Computed values

Calculations on the (001) surface of rock-salt ZnO (Fm-3m) (6.4 Å film) with rSCAN yield an ionization potential of 5.3 eV. In the lab, ZnO (P63mc) shows an ionisation energy of 7.82 eV (photothreshold).

With DFT (PBE), we obtain for CSi₃ (R3m) (remark: doubtful) an average DOS within approximately ±0.4 eV of the Fermi level of 0.207 states/eV per atom.

With DFT (PBE), we obtain for a free-standing 2D crystal of TiSe₂ a cell parameter a of 3.540 Å, an average nearest-neighbour interatomic distance of 2.564 Å, a height difference Δz between the highest and lowest atoms of 3.095 Å and an average distance from Ti to its 6 nearest neighbors of 2.564 Å.

Calculations on a free-standing 2D crystal of BiSb₃Te₆ (Cm) (layer number N = 1) with PBE+D3(BJ) yield a calculated E_g of 0.8 eV. When bulk BiSb3Te6 (alloy, R-3m) is measured, the band gap is 0.17 eV (FTIR absorption edge).

Calculations on a Cd_{In} center in Al₃InN₄ (P-43m) (substitution level 1/4) with DFT (PBE) yield a substitution energy E_sub of 2.4 eV.

With r2SCAN meta-GGA, we obtain for Re₂C (P6₃/mmc) a ΔE_f of -0.1 eV atom⁻¹.

Calculations on a P_{S} center (site 2 of 2) in Mg₅S₄Se (I-4m2) (12.5% P substitution) with DFT (PBEsol) yield a calculated largest spacing between adjacent energy levels near the Fermi level of 2.311 eV and a calculated HOMO-LUMO energy gap ΔE_HL of 0.000 eV.

Calculations on a neutral V_{Nb} center in NbPO₅ (P4/nmm) (periodic cell with 28 atoms) with WC yield a total spin magnetic moment of the cell of 5 μB and a maximum local spin moment of 1.004 μB.

With DFT (PBEsol), we obtain for the (010) surface of RuNiGe2 (Pmc21) (6.2 Å film) an average nearest-neighbour interatomic distance of 2.347 Å, a separation of the film's two opposite outermost atomic planes of 5.105 Å and a separation of the closest pair of atoms of 2.323 Å.

With r2SCAN meta-GGA, we obtain for a Fe_{Mn} center (site 1 of 2) in SrMn₂O₄ (C2/c) (substitution level 1/8) (remark: doubtful: it includes the strain energy of another functional's geometry) a substitution energy E_sub of 1.5 eV.

With DFT (PBE), we obtain for the In₅N₄As(100) surface (Imm2) (3.7 Å slab) a surface energy per unit area of 0.6 J/m^2.

Calculations on Bi₄TeSe (P-3m1) with PET-OMat-S (machine-learned potential) yield a bulk modulus B of 40 GPa.

Calculations on a sheet of TaWSe4 (C2/m) (3 layers) with PBE+D3(BJ) yield a cleavage energy E_cl of 0.6 J/m^2.

With PET-OMat-S (machine-learned potential), we obtain for a neutral Te-on-W antisite (next to 6 Se) in WSeTe (P-6m2) (36-atom cell, from the pure elements) (remark: doubtful: it includes the strain energy of another functional's geometry) a defect formation energy of 4.0 eV.

Calculations on ScGaN2 (P3m1) with HSE03 yield a calculated E_g of 3.2 eV.

With DFT (PBE), we obtain for the (110) surface of gupeiite (Fe₃Si) (3.9 Å slab) (remark: doubtful: it includes the strain energy of another functional's geometry) a surface energy per unit area of 2.3 J/m^2.

With HSE06 hybrid DFT, we obtain for a free-standing 2D crystal of hexagonal GaS (layer number N = 1) a calculated smallest direct gap of 3.716 eV. As measured, bulk GaS (hexagonal layered, P63/mmc) has a smallest direct gap of 3.1 eV.

Calculations on a neutral V_{C} center in Si₄Ge₃C (P-43m) (periodic cell with 32 atoms) with DFT (PBE) yield an average DOS within approximately ±0.4 eV of the Fermi level of 0.223 states/eV per atom.

Calculations on a neutral Hᵢ center in CuCrS₂ (R3m) (periodic cell with 28 atoms) with WC (remark: doubtful: the moment doesn't fit the electron count, so bands are partly filled on this k-mesh) yield a total spin magnetic moment of the cell of 20.77 μB and a maximum local spin moment of 2.882 μB.

With HSE06+D3(BJ)-ATM, we obtain for a free-standing 2D crystal of WSe₂ a calculated E_g of 2.2 eV.

Calculations on a neutral V_{Al} center in WZ AlAs (periodic cell with 72 atoms) with PBE+D3 yield a calculated largest spacing between adjacent energy levels near the Fermi level of 1.557 eV and a calculated HOMO-LUMO energy gap ΔE_HL of 0.000 eV. Experiment gives undoped AlAs (phase not stated) a band gap of 2.2 eV (at 0 or 4 K).

Calculations on the TiSi(100) surface (Cmmm) (7.3 Å slab) with DFT-LDA yield a work function φ of 4.1 eV.

With r2SCAN+D3(BJ), we obtain for BiSbSeTe₂ (P2/m) an effective mass of electrons of 0.10 m_e.

Calculations on the C40 TaSi₂(11-20) surface (P6₂22) (8.7 Å slab) with DFT-LDA yield a work function φ of 4.4 eV. Experimentally, TaSi2 (P6222) has a work function of 4.71 eV (298 K).

With r2SCAN meta-GGA, we obtain for a neutral Hᵢ center in Ge₃Sn₃N₈ (C2) (relative to the pure elements, supercell of 28 atoms) (remark: doubtful: it includes the strain energy of another functional's geometry) a defect formation energy of 0.8 eV.

With rigid-ion Morse (force field), we obtain for the (110) surface of Li2GeO3 (Cmc21) (4.8 Å film) a surface energy per unit area of 0.9 J/m^2.

Calculations on Mg₂ZnCuO₄ (Pm) with HSEsol yield a magnetic moment per atom of 0.1 μB/atom.

Calculations on Gd₈O₈SeS₃ (P-3m1) with SevenNet-l3i5 (machine-learned potential) yield an elastic tensor component C44 of 57.50 GPa, a maximum phonon frequency at Γ (simulation cell) of 479.0 1/cm, an alloy formation enthalpy from the P-3m1 parent compounds Gd₂O₂Se and Gd₂O₂S of 3.388 meV/atom, a Poisson's ratio ν_H in the Hill approximation of 0.293, a longitudinal wave speed c_L in a polycrystal of 4.873 km s⁻¹ and a v_t (polycrystal) of 2.638 km s⁻¹.

With SCAN, we obtain for a neutral In vacancy (site 1 of 4) in In4AlAs5 (Cm) (30-atom cell) (remark: doubtful: the moment doesn't fit the electron count, so bands are partly filled on this k-mesh) a total spin magnetic moment of the cell of 1.667 μB and a maximum local spin moment of 0.200 μB.

Calculations on the (110) surface of TiWTe8 (P422) (9.1 Å film) with DFT (PBEsol) yield a calculated E_g of 0.0 eV.

With DFT (PBEsol), we obtain for a neutral Li interstitial in GeSiN2O (P21) (30-atom cell, from the pure elements) a defect formation energy of 0.4 eV.

With DFT (PBE), we obtain for TiCu₂Al (P4mm) (remark: without LO-TO splitting) a highest Γ-point phonon frequency of 299 1/cm.